Calculations on Ga2Al4AsSb5 (P3m1) with GAM yield a cell volume per atom of 29.9 Å3/atom. Calculations on tin(IV) selenide (SnSe2) (P21/c, monoclinic) with r²SCAN+D3(BJ) yield a cell volume per atom of 31.0 Å3/atom. When SnSe2 (P-3m1) is measured, the volume is 25.74 Å³/atom (diffraction). Calculations on Sc4Pd3Au (Pm, monoclinic) with MACE-MPA-0 (machine-learned potential) yield a cell volume per atom of 19.5 Å3/atom. Calculations on CrAu5 (C2/m) with SevenNet-0 (machine-learned potential) (remark: doubtful: it relaxed to a cell whose proportions differ from the given one's by over 8%) yield a cell volume per atom of 18.0 Å3/atom. Calculations on LaPtAuAl2 (P4/nmm, tetragonal) with PET-MAD-S 1.6 (machine-learned potential) yield a cell volume per atom of 20.2 Å3/atom. With r2SCAN meta-GGA, we obtain for TaMn2In (P4/mmm, tetragonal) (remark: doubtful) a cell volume per atom of 16.8 Å3/atom. With DFT (PBEsol), we obtain for Au3Cu7 (C2/m, monoclinic) a cell volume per atom of 13.1 Å3/atom. Calculations on B2 PdIn with r2SCAN meta-GGA yield a cell volume per atom of 17.5 Å3/atom. Calculations on MgCdCu3Ga (P63mc, hexagonal) with r2SCAN meta-GGA yield a cell volume per atom of 14.6 Å3/atom. Calculations on Cs2SnF2Br2Cl2 (Fmmm, orthorhombic) with r2SCAN meta-GGA yield a cell volume per atom of 31.2 Å3/atom. With MACE-MPA-0 (machine-learned potential), we obtain for Fe5Co2Pt (R3m, rhombohedral) a cell volume per atom of 12.4 Å3/atom. Calculations on KIBr6 (P-1) with r2SCAN meta-GGA yield a cell volume per atom of 37.8 Å3/atom. Calculations on CCl4 (I-42m) with DFT-LDA yield a cell volume per atom of 21.2 Å3/atom. With r2SCAN meta-GGA, we obtain for K5HBr4 (R-3m, rhombohedral) a cell volume per atom of 33.6 Å3/atom. Calculations on Sc2Bi2TeSe (P4mm) with DFT (PBEsol) yield a cell volume per atom of 25.3 Å3/atom. Calculations on SiBiSe3 (R-3) with optPBE-vdW yield a cell volume per atom of 28.8 Å3/atom.